Simulation summary

Calculations on wurtzite AlP in P63mc with BLYP yield a G_Hill of 48.82 GPa, a Young's modulus (Voigt–Reuss–Hill average) of 120.4 GPa, an elastic stiffness constant C11 of 146.6 GPa, an elastic stiffness constant C12 of 46.71 GPa and an elastic stiffness constant C13 of 31.15 GPa.
With PET-OMat-S (machine-learned potential), we obtain for In2O3 in Fdd2 a G_Hill of 53.35 GPa, a Young's modulus (Voigt–Reuss–Hill average) of 139.6 GPa, a ν_VRH of 0.308, a vL (polycrystal) of 5.170 km s⁻¹, an aggregate shear-wave velocity VS of 2.721 km s⁻¹ and a ΘD (elastic) of 387.3 K. Experiment gives In2O3 (phase not stated) a Young's modulus of 160.03 GPa (film, 298 K, crystallised by plasma bombardment at -800 V bias, on glass, 30 nm indentation depth, nanoindentation).
Calculations on NbFeBi in #216 (on the lattice of NbFeSb) with BLYP yield a G_Hill of 57.15 GPa, a Young's modulus (Voigt–Reuss–Hill average) of 154.3 GPa, an elastic stiffness constant C11 of 302.2 GPa, an elastic stiffness constant C12 of 106.8 GPa and an elastic stiffness constant C44 of 39.29 GPa.
With GFN1-xTB (tight binding), we obtain for InAlP2 in #156 a G_Hill of 29.06 GPa, a Young's modulus (Voigt–Reuss–Hill average) of 76.38 GPa, an elastic stiffness constant C11 of 110.4 GPa, an elastic stiffness constant C12 of 50.91 GPa, an elastic stiffness constant C13 of 39.65 GPa and an elastic stiffness constant C33 of 136.4 GPa.
With PET-OMat-S+D3(BJ) (machine-learned potential), we obtain for TiSn2S3Se3 in #156 a G_Hill of 20.61 GPa, a Young's modulus (Voigt–Reuss–Hill average) of 52.79 GPa, an elastic stiffness constant C11 of 110.6 GPa, an elastic stiffness constant C12 of 39.48 GPa, an elastic stiffness constant C13 of 16.35 GPa and an elastic stiffness constant C33 of 43.24 GPa.
Calculations on Y2Sc3InP6 in #8 with PET-OMat-S (machine-learned potential) yield a G_Hill of 48.21 GPa and a Young's modulus (Voigt–Reuss–Hill average) of 121.7 GPa.
With MACE-MPA-0 (machine-learned potential), we obtain for SnPb2Ge3 in #119 a G_Hill of 13.35 GPa, a Young's modulus (Voigt–Reuss–Hill average) of 35.40 GPa, an elastic stiffness constant C11 of 55.67 GPa, an elastic stiffness constant C12 of 18.12 GPa, an elastic stiffness constant C13 of 27.85 GPa and an elastic stiffness constant C33 of 45.33 GPa.
Calculations on gamma-GaSe with DFT (LDA) yield a G_Hill of 19.20 GPa and a Young's modulus (Voigt–Reuss–Hill average) of 47.86 GPa.
Calculations on GaVCGe in #160 with PET-OMat-S (machine-learned potential) yield a G_Hill of 24.08 GPa, a Young's modulus (Voigt–Reuss–Hill average) of 66.77 GPa, an elastic stiffness constant C11 of 116.8 GPa, an elastic stiffness constant C12 of 77.88 GPa, an elastic stiffness constant C13 of 83.59 GPa and an elastic stiffness constant C33 of 176.5 GPa.
With PET-OMat-S (machine-learned potential), we obtain for SrWO2Se in #123 a G_Hill of 39.61 GPa, a Young's modulus (Voigt–Reuss–Hill average) of 105.4 GPa, an elastic stiffness constant C11 of 249.1 GPa, an elastic stiffness constant C12 of 111.4 GPa, an elastic stiffness constant C13 of 37.79 GPa and an elastic stiffness constant C33 of 133.3 GPa.
With PBE+SOC, we obtain for cubic CsSnBr3 in Pm-3m a G_Hill of 8.51 GPa, a Young's modulus (Voigt–Reuss–Hill average) of 22.26 GPa, an elastic stiffness constant C11 of 43.18 GPa, an elastic stiffness constant C12 of 7.42 GPa and an elastic stiffness constant C44 of 4.91 GPa.
With GFN1-xTB (tight binding), we obtain for SnSi3C4 in #25 a G_Hill of 117.9 GPa, a Young's modulus (Voigt–Reuss–Hill average) of 293.6 GPa, a ν_VRH of 0.246, a theoretical Vickers hardness (Hv, empirical model) of 17.80 GPa and a vL (polycrystal) of 8.859 km s⁻¹.
With SevenNet-l3i5 (machine-learned potential), we obtain for Eu2SeTe in #166 a G_Hill of 20.82 GPa, a Young's modulus (Voigt–Reuss–Hill average) of 50.25 GPa, an elastic stiffness constant C11 of 55.94 GPa, an elastic stiffness constant C12 of 12.13 GPa, an elastic stiffness constant C13 of 18.76 GPa and an elastic stiffness constant C33 of 45.89 GPa.
With SevenNet-l3i5 (machine-learned potential), we obtain for HgGa2S4 in #1 a G_Hill of 19.21 GPa, a Young's modulus (Voigt–Reuss–Hill average) of 49.24 GPa, a highest Γ-point phonon frequency of the simulation cell of 364.2 cm^-1 and a relative energy vs. I-4 ordering of 36.83 meV per atom.
Calculations on InAlO3 in #161 with SevenNet-0 (machine-learned potential) yield a G_Hill of 81.35 GPa, a Young's modulus (Voigt–Reuss–Hill average) of 208.9 GPa, an elastic stiffness constant C11 of 325.5 GPa, an elastic stiffness constant C12 of 140.5 GPa, an elastic stiffness constant C13 of 86.80 GPa and an elastic stiffness constant C33 of 218.6 GPa.
With SCAN, we obtain for wurtzite AlSb a G_Hill of 31.88 GPa, a Young's modulus (Voigt–Reuss–Hill average) of 80.43 GPa, an elastic stiffness constant C11 of 103.2 GPa, an elastic stiffness constant C12 of 37.59 GPa and an elastic stiffness constant C13 of 26.26 GPa. Experimentally, AlSb (F-43m) has a shear modulus of 31.9 GPa. Experimentally, AlSb (zincblende, F-43m) has a Young's modulus of 79.4 GPa (isotropic polycrystal average).